{"formula": "TaW7", "sg": "P2/m", "xc": "GFN1-xTB (tight binding)", "bulk modulus B_0 [GPa]": 312}
{"formula": "antimony (Sb)", "sg": "Pm-3m", "expt.": "Sb (R-3m): bulk modulus 38.3 GPa (298 K)", "xc": "r²SCAN+rVV10", "bulk modulus B_0 [GPa]": 63}
{"formula": "TiMoN2", "sg": "P4/mmm", "xc": "LDA", "bulk modulus B_0 [GPa]": 351}
{"formula": "platinum (Pt)", "expt.": "bulk modulus 273 GPa (300 K, Vinet fit, IXS)", "xc": "PBEsol", "remark": "doubtful", "bulk modulus B_0 [GPa]": 284}
{"formula": "SrIn2Si2", "sg": "I4/mmm", "xc": "PBE", "bulk modulus B_0 [GPa]": 47}
{"formula": "TiSnS4", "sg": "Imma", "xc": "MACE-MPA-0 (machine-learned potential)", "bulk modulus B_0 [GPa]": 46}
{"formula": "ordered Al0.75In0.25N", "sg": "Pm-3m", "xc": "PET-MAD-S 1.6 (machine-learned potential)", "bulk modulus B_0 [GPa]": 254}
{"formula": "Ti3CN2", "sg": "C2/m", "xc": "PET-OMat-S (machine-learned potential)", "bulk modulus B_0 [GPa]": 255}
{"formula": "ordered AlTe0.5Se0.375S0.125", "sg": "P3m1", "xc": "PET-OMat-S+D3(BJ) (machine-learned potential)", "bulk modulus B_0 [GPa]": 28}
{"formula": "WC-type tungsten mononitride", "expt.": "bulk modulus 342 GPa (powder, hydrostatic volume compression)", "xc": "PBEsol", "bulk modulus B_0 [GPa]": 409}
{"formula": "ordered In1.5Al1.5N2P", "sg": "Cm", "xc": "PET-OMat-S (machine-learned potential)", "bulk modulus B_0 [GPa]": 108}
{"formula": "NbCd3", "sg": "Pm-3m", "xc": "PBEsol", "bulk modulus B_0 [GPa]": 115}
{"formula": "gold (Au)", "expt.": "bulk modulus 180 GPa (fcc)", "xc": "LDA", "bulk modulus B_0 [GPa]": 195}
{"formula": "ordered Sn0.1Si0.9", "sg": "R3m", "xc": "GFN1-xTB (tight binding)", "bulk modulus B_0 [GPa]": 79}
{"formula": "LuGa2AlO6", "sg": "R3", "xc": "MACE-MPA-0+D3(BJ) (machine-learned potential)", "bulk modulus B_0 [GPa]": 188}
{"formula": "V2SiN2S2", "sg": "P-6m2", "xc": "MACE-MPA-0 (machine-learned potential)", "bulk modulus B_0 [GPa]": 156}
{"formula": "ZrWMo4N6", "sg": "P3m1", "xc": "PET-MAD-S 1.6 (machine-learned potential)", "bulk modulus B_0 [GPa]": 295}
{"formula": "VCr3C4", "sg": "Pmmm", "xc": "PET-OMat-S (machine-learned potential)", "bulk modulus B_0 [GPa]": 274}
{"formula": "Ce3HfO8", "sg": "C2/m", "xc": "PBEsol", "bulk modulus B_0 [GPa]": 207}
{"formula": "Mo3Al", "sg": "Fm-3m", "xc": "EAM (force field)", "bulk modulus B_0 [GPa]": 172}
{"formula": "ordered AlP0.75As0.25", "sg": "Amm2", "xc": "SevenNet-l3i5 (machine-learned potential)", "bulk modulus B_0 [GPa]": 82}
{"formula": "ordered NaAlSi0.5Sn0.5", "sg": "P4mm", "xc": "PET-OMat-S (machine-learned potential)", "bulk modulus B_0 [GPa]": 33}
{"formula": "MgMnZnN3", "sg": "Cc", "xc": "PET-OMat-S (machine-learned potential)", "bulk modulus B_0 [GPa]": 136}
{"formula": "Hf2SeSCl4", "sg": "P4/mmm", "xc": "PET-MAD-S 1.6 (machine-learned potential)", "bulk modulus B_0 [GPa]": 58}